First-principles data

trigonal SnSi5C6 (P3m1)
functional: DFT-PBEsol
total (electronic + ionic) dielectric constant: 11.1

tetragonal KRb3Sr4Bi3As (I4mm)
functional: DFT-PBEsol
average electron effective mass: 0.16 mₑ

Zn2SiO4 (I-42m), -0.5% uniaxial strain along [001]
functional: DFT-PBEsol
strain energy: 0.069 meV/atom
uniaxial stress (tension positive): -0.219 GPa

cubic Rh7Sn (Fm-3m)
functional: HSE12s
bulk elastic modulus: 265 GPa

Na2AgAsSe4 (I-4)
functional: r²SCAN+D3(BJ)
cell volume per atom: 25.6 Å3/atom

tetragonal NbPO5 (P4/nmm)
functional: DFT-r2SCAN
mass density: 3.983 g/cc
average nearest-neighbor distance: 1.594 angstrom
a-axis length: 6.436 angstrom
unit-cell parameter c: 4.104 angstrom
mean distance between the phosphorus site and the 4 closest atoms: 1.528 angstrom

NbRuIrCo (Pmmm), at 1.5 GPa
functional: DFT-r2SCAN
lowest q = 0 optical phonon frequency ν_opt (minus sign if imaginary): 144.7 cm⁻¹

Cs3As (Fm-3m)
functional: DFT-HSE06
computed bandgap energy: 1.24 eV

MgSnN2 (I-42d)
functional: DFT-PBEsol
harmonic mean of the directional hole effective masses: 0.346 mₑ

rhombohedral HfSn3S6Se2 (R-3m)
functional: PET-MAD-S 1.6 (machine-learned potential)
E_f: -0.79 eV/atom

tetragonal Fe2P (I4/mcm)
functional: DFT-PBEsol
cell volume per atom: 10.7 Å3/atom
observed: Fe2P (P-62m): volume = 10.77 Å³/atom (diffraction)

monoclinic Sc2GaN3 (C2/m)
functional: DD-r²SCANH
computed bandgap energy: 1.72 eV

monoclinic CaBiS2Br (C2/m)
functional: DFT-r2SCAN
a-axis length: 13.43 angstrom
b-axis lattice constant: 4.061 angstrom
unit-cell parameter c: 10.12 angstrom
mass density: 4.728 g/cc
average nearest-neighbor distance: 2.716 angstrom
β angle of the conventional unit cell: 90.45 °

Zn2HfO4 (C2/m)
functional: DD-RSH-CAM+SOC
computed bandgap energy: 6.16 eV

hexagonal ordered Fr3SeI0.5Br0.5 (P-6m2), -2% biaxial strain in the (0001) plane
functional: DFT-HSE06
computed bandgap energy: 2.26 eV

monoclinic Cu2HgGeSe3Te (Cm)
functional: DFT-PBEsol
cell volume per atom: 24.0 Å3/atom

orthorhombic LaHfC (Pmmn)
functional: DFT-HSE06
remark: doubtful: it includes the strain energy of another functional's geometry
E_f: -0.49 eV/atom

cubic Au2In (Fd-3m)
functional: WC
cell volume per atom: 20.0 Å3/atom

tetragonal W8Pd (I4/mmm)
functional: EAM (force field)
remark: without LO-TO splitting
ω_max(Γ): 206 cm⁻¹

monoclinic Na5LiO6 (Cm)
functional: DFT-PBEsol
remark: doubtful: the cell and its end members may not have kept one structure
ΔH_mix relative to LiO (C2/m) and NaO (C2/m): 14.68 meV/atom

orthorhombic PdPtSi2 (Pmn2_1)
functional: DFT-PBEsol
E_f: -0.69 eV/atom

hexagonal Nb3Mo3Ge2Si (P-62m)
functional: DFT-r2SCAN
phonon-limited in-plane resistivity ρab at 300 K: 100.2 μΩ-cm
ρph(300 K) along c: 40.59 μΩ-cm
EPC constant λ: 0.345
electron mean free path (EMFP) at 300 K: 4.849 nm

B20 PdAl, +2% biaxial strain in the (001) plane
functional: optB88-vdW
electronic density of states near the Fermi level (within about 0.2 eV): 0.275 states/eV per atom
strain energy: 8.334 meV/atom
avg. in-plane stress (+ = tension): 4.406 GPa

tetragonal Hg2AuCu (P4/mmm)
functional: MS0
remark: doubtful: the cell and its end members may not have kept one structure
ΔH_mix relative to Au3Cu (Pm-3m) and Hg3Cu (Pm-3m): 0.673 meV/atom

monoclinic Pb5Si3 (Cm)
functional: DFT-HSE06
remark: without LO-TO splitting
ω_max(Γ): 302 cm⁻¹

tetragonal V2CuSi (P4/mmm)
functional: DFT-HSE06
remark: doubtful
Fermi-surface average of vF: 5.101 10⁵ m/s

trigonal Fe2Co3Ge (P-3m1), -3% uniaxial strain along [0001], other dimensions held
functional: MACE-MPA-0 (machine-learned potential)
remark: without LO-TO splitting
ω_max(Γ): 287 cm⁻¹

tetragonal AuCuSb2Se4 (I-4)
functional: DFT-r2SCAN
cell volume per atom: 28.6 Å3/atom

trigonal TaSnSSe3 (P3m1)
functional: rev-vdW-DF2
remark: without LO-TO splitting
ω_max(Γ): 310 cm⁻¹

tetragonal TaRh2Zn (I4/mmm)
functional: DFT-HSE06
bulk elastic modulus: 240 GPa

cubic GdMnCo4 (F-43m)
functional: LDA+U
remark: not the ground state
cell volume per atom: 12.7 Å3/atom

monoclinic ordered Cd0.5Hg0.5PbS1.5Se0.5 (Pm)
functional: MACE-MPA-0 (machine-learned potential)
remark: without LO-TO splitting
ω_max(Γ): 261 cm⁻¹